crystal  symmetry  system  theory  result  experimental value
CsSrCaO6Br  R3  on the lattice of CsSrCaO6I  DSH  computed lowest direct band-gap energy E_dir 5.118 eV  -
chalcopyrite CdSiP2  -  +1.5% biaxial strain in the (001) plane, other dimensions held  DFT (LDA)  computed lowest direct band-gap energy E_dir 1.236 eV  unstrained CdSiP2 (I-42d): smallest direct gap = 2.71 eV (300 K, reflectance spectra)
tetragonal CSe2  #136  at 1.5 GPa  B3LYP  computed lowest direct band-gap energy E_dir 3.108 eV  -
hexagonal LaYO3  #187  +1.6% biaxial strain in the (0001) plane, other dimensions held  hybrid DFT (HSE06)  computed lowest direct band-gap energy E_dir 3.512 eV; orientationally averaged effective hole mass (harmonic average) 1.593 m_e; E_strain 6.968 meV/atom; average of the two in-plane principal stresses (tension taken as positive) 3.553 GPa  -
tetragonal CaAg2SnSe4  #121  -  SCAN  computed lowest direct band-gap energy E_dir 0.893 eV  -
monoclinic Sr2SnO4  #14  -  mBEEF  computed lowest direct band-gap energy E_dir 3.101 eV  Sr2SnO4 (Cmce): optical gap = 4.6 eV (roughly, at an unstated temperature, by optical absorption)
SnPtS4  Imma  on the lattice of SnPtSe4  HSE12s  computed lowest direct band-gap energy E_dir 2.028 eV  -
orthorhombic Al2PAs  #31  +2.4% uniaxial strain along [010], other dimensions held  mBJ  computed lowest direct band-gap energy E_dir 2.339 eV  -
orthorhombic CO2  #62  at 0.5 GPa  rev-vdW-DF2  computed lowest direct band-gap energy E_dir 6.555 eV  -
trigonal K6OSe2  #164  +3% shear strain between [1-100] and [0001]  DFT (r2SCAN)  computed lowest direct band-gap energy E_dir 2.105 eV  -
orthorhombic Sc2S3  #70  -0.8% uniaxial strain along [001]  hybrid DFT (HSE06)  computed lowest direct band-gap energy E_dir 1.983 eV; orientationally averaged effective hole mass (harmonic average) 0.436 m_e; E_strain 0.482 meV/atom; uniaxial stress (+ tensile, − compressive) -0.906 GPa  unstrained Sc2S3 (Fddd): band gap = 2.78 eV
trigonal Mg3Be3Se5Te  #156  -  hybrid DFT (HSE06)  computed lowest direct band-gap energy E_dir 2.944 eV; orientationally averaged effective hole mass (harmonic average) 0.403 m_e  -
trigonal Ba3SrNb2O9  #164  +2.25% shear strain between [0001] and [11-20]  hybrid DFT (HSE06)  computed lowest direct band-gap energy E_dir 4.484 eV  -
trigonal UBi2O6  #164  +3% biaxial strain in the (0001) plane  HISS  computed lowest direct band-gap energy E_dir 3.755 eV; orientationally averaged effective hole mass (harmonic average) 1.572 m_e  -
orthorhombic HfCl2  #42  -  HSE06+D3  computed lowest direct band-gap energy E_dir 2.336 eV  -
Ba3SrTa2O9  P63/m  -  hybrid DFT (HSE06)  computed lowest direct band-gap energy E_dir 5.827 eV  -